Simulation summary

Ba4 Ca5 [I4/mmm, no. 139], neutral vacant calcium site (next to 6 Ba and 6 Ca), 27 atoms per supercell | DFT (r2SCAN) | average nearest-neighbor outward relaxation at the defect site: -0.018 Å | maximum change in position of a host atom: 0.286 Å
As1 S2 Sc4 Si1 [P2/m, no. 10], substitutional zinc on the silicon site, 1 out of 4 | DFT (LDA) | mean density of states in a window of roughly ±0.4 eV centred on E_F: 0.366 states/eV per atom
Er1 Pd2 Sn1 [Fm-3m, no. 225] | DFT (PBEsol) | mean density of states in a window of roughly ±0.2 eV centred on E_F: 2.290 states/eV per atom | mean magnitude of the group velocity on the Fermi surface: 1.439 10⁵ m/s | spin polarization near the Fermi level: -80.56 % | highest spin moment of any atom: 2.604 Bohr magnetons; vs experimental value: ordered moment 5.7 μB (for Er, rare-earth Mössbauer spectroscopy)
Y4Ru2Ag [R-3m], (10-11) surface, 8.2 Å film | DFT (r2SCAN) | average nearest-neighbor distance: 2.753 Å | film thickness t from the outermost nuclear positions: 6.660 Å | shortest interatomic distance: 2.522 Å
Co3Ga2Al [P4/mmm], (110) surface, 4.0 Å film | DFT (PBEsol) | surface energy σ: 2.09 J/m²
(10-10) Cu3 Ga2 Sc1 surface [P63/mmc, no. 194], 10.7 Å thin film | HISS (remark: doubtful: it includes the strain energy of another functional's geometry) | surface energy σ: 1.56 J/m²
MgLaNiAl [Cmc21], (110) surface, 4.0 Å film | DFT (PBEsol) | mean density of states in a window of roughly ±0.2 eV centred on E_F: 0.974 states/eV per atom
(1 0 0) Al1 In1 S2 surface [I4/mcm, no. 140], 11.7 Å thin film | DFT (LDA) | mean density of states in a window of roughly ±0.2 eV centred on E_F: 0.110 states/eV per atom
Ca2 Pt6 Si3 [P31m, no. 157], neutral vacant calcium site, pure-element reservoirs, 33-atom supercell | OFR2 (remark: doubtful: it includes the strain energy of another functional's geometry) | defect formation enthalpy ΔH_f: 3.90 eV
Hf3Zr2S4Se6, sheet | TASK | computed largest spacing between adjacent energy levels near the Fermi level: 1.545 eV | computed energy separation between the highest filled and lowest empty states: 1.545 eV
(11-20) O6 Ra1 Sb2 surface [P-31m, no. 162], 8.0 Å thin film | DFT (r2SCAN) | EA: 4.39 eV
Mg3Y3CuSi2 [P-62m], neutral Mg-on-Si antisite, 27-atom cell, from the pure elements | PET-OMAD-S (machine-learned potential) | defect formation enthalpy ΔH_f: 2.56 eV
chalcopyrite copper aluminum ditelluride, substitutional palladium on the aluminum site, 1 out of 8 | DFT (PBEsol) (remark: doubtful) | ΔE_sub: 1.16 eV
Ca2ZnO3 [Immm], (010) surface, 14.0 Å film | hybrid DFT (HSE06) | computed band-gap energy: 3.83 eV
chalcopyrite zinc germanium arsenide, substitutional tantalum on the zinc site, 1 out of 8 | DFT (r2SCAN) | ΔE_sub: 2.37 eV
Co1 Ge1 Zr1 [P4/nmm, no. 129] | hybrid DFT (HSE06) | mean density of states in a window of roughly ±0.2 eV centred on E_F: 0.538 states/eV per atom
β-iron disilicide, substitutional ruthenium on the iron site (site 1 of 2), 1 out of 8 | optPBE-vdW (remark: doubtful: it includes the strain energy of another functional's geometry) | ΔE_sub: 0.01 eV
MgYSc4 [P4/mmm] | DFT (PBEsol) | C33: 61.62 GPa | C44: 46.10 GPa | ν_VRH: 0.275 | longitudinal wave velocity of the polycrystalline aggregate: 5.094 km/s | transverse acoustic velocity v_T in polycrystalline form: 2.839 km/s | Debye temperature Θ_D from the average sound velocity: 323.6 K
SrCo2Ga2 [I4/mmm], (100) surface, 8.3 Å film | hybrid DFT (HSE06) | highest spin moment of any atom: 1.883 Bohr magnetons
ZrRh2Cu [P4/mmm], neutral C interstitial, 32-atom cell, from the pure elements | SOGGA (remark: doubtful: it includes the strain energy of another functional's geometry) | defect formation enthalpy ΔH_f: -0.94 eV
cinnabar-type mercury selenide, substitutional hafnium on the mercury site, 1 out of 12 | optB88-vdW | computed energy separation between the highest filled and lowest empty states: 0.146 eV
C5 Si3 Ti2 [Cm, no. 8] | DFT (PBEsol) (remark: doubtful) | directionally averaged hole effective mass (harmonic mean): 1.900 m_0
PtB (platinum monoboride) [P-3m1, no. 164], (10-10)-oriented surface, 10.6 Å thin film | DFT (PBEsol) | mean density of states in a window of roughly ±0.2 eV centred on E_F: 0.247 states/eV per atom
GdTe3 (gadolinium tritelluride), substitutional iodine on the tellurium site (6-fold site) in a sheet, 1 out of 24 | hybrid DFT (HSE06) | mean density of states in a window of roughly ±0.4 eV centred on E_F: 0.186 states/eV per atom | net μ_spin per cell: 55.78 Bohr magnetons | highest spin moment of any atom: 7.093 Bohr magnetons